[DD-PBE0] Ca2SSe (R3m): calculated bandgap energy = 3.4 eV
[r2SCAN] Hf₂Au₃ (P4/nmm): calculated bandgap energy = 0.0 eV
[HSE06] K₄Ba₄As₃P (P-43m): calculated bandgap energy = 1.6 eV
[PBE0] CaCu₂SiS₄ (I-42m): calculated bandgap energy = 3.7 eV
[HSE06+D3] ZrS2 (P63mc), +2.4% uniaxial strain along [0001]: calculated bandgap energy = 2.0 eV [experiment: unstrained ZrS2 (1T octahedral layered, P-3m1): band gap = 1.68 eV]
[HISS] Ta₄GeSi₇ (Pmm2): calculated bandgap energy = 0.0 eV
[HSE06] IrPTe (Pca2₁), at the lattice parameters of IrAsTe: calculated bandgap energy = 1.5 eV
[r²SCAN+D3(BJ)-ATM] CaCu2SiTe4 (I-42m): calculated bandgap energy = 1.1 eV
[DD-RSH-CAM] Cs₄HFBr₂ (P2/m): calculated bandgap energy = 6.1 eV
[PBEsol] PdZr₂ (I4/mcm): calculated bandgap energy = 0.0 eV
[SOGGA] Mg2Mn2S3Se (R3m) (remark: not the ground state; doubtful: the gap is so narrow that the bands may be crossed or inverted): calculated bandgap energy = 0.1 eV
[PBEsol] c-Zr₃N₄ (I-43d), (110) in-plane biaxial strain of +1%, no out-of-plane cell relaxation: calculated bandgap energy = 0.7 eV [experiment: unstrained Zr3N4 (cubic Th3P4 type, I-43d): band gap = 1.6 eV (direct; spectroscopy combined with theory, soft X-ray spectroscopy)]
[evGW@r²SCAN] α-SnSe (Pnma): calculated bandgap energy = 1.1 eV [experiment: band gap = 0.9 eV (Pnma, indirect)]
[PBEsol] ScAgMo₂O₈ (I-4m2), P = 7.5 GPa: calculated bandgap energy = 0.9 eV
[HSE06] Ba₂CaTe₃ (P-3m1): calculated bandgap energy = 2.2 eV
[PBEsol] Na₄Li₂PSb (Amm2): calculated bandgap energy = 0.7 eV
[GW (G₀W₀@HSE06)] double perovskite MgLa₂GeO₆, P = 20 GPa: calculated bandgap energy = 6.6 eV
[MVS] C40 CrSi₂, +4.5% strain applied along the [11-20] axis: calculated bandgap energy = 0.2 eV [experiment: unstrained CrSi2 (P6222): band gap = 0.35 eV]
[HISS] LuTiSn (P4/nmm): calculated bandgap energy = 0.0 eV
[r2SCAN] Hg₄Ag₃ (I4/mmm): calculated bandgap energy = 0.0 eV
[RS-DDH] AlBAs₂ (P-4m2), -1.5% (001) biaxial strain: calculated bandgap energy = 1.0 eV
[DD-r²SCANH] CsScCdCl₆ (P312): calculated bandgap energy = 7.5 eV
[HSE06] Ni₂Si (Fm-3m): calculated bandgap energy = 0.0 eV [experiment: Ni2Si (Pnma): band gap = 0 eV (metallic, no gap)]
[MS2] tetragonal YC2 (I4/mmm): calculated bandgap energy = 0.0 eV [experiment: band gap = 0 eV (a metal, no gap)]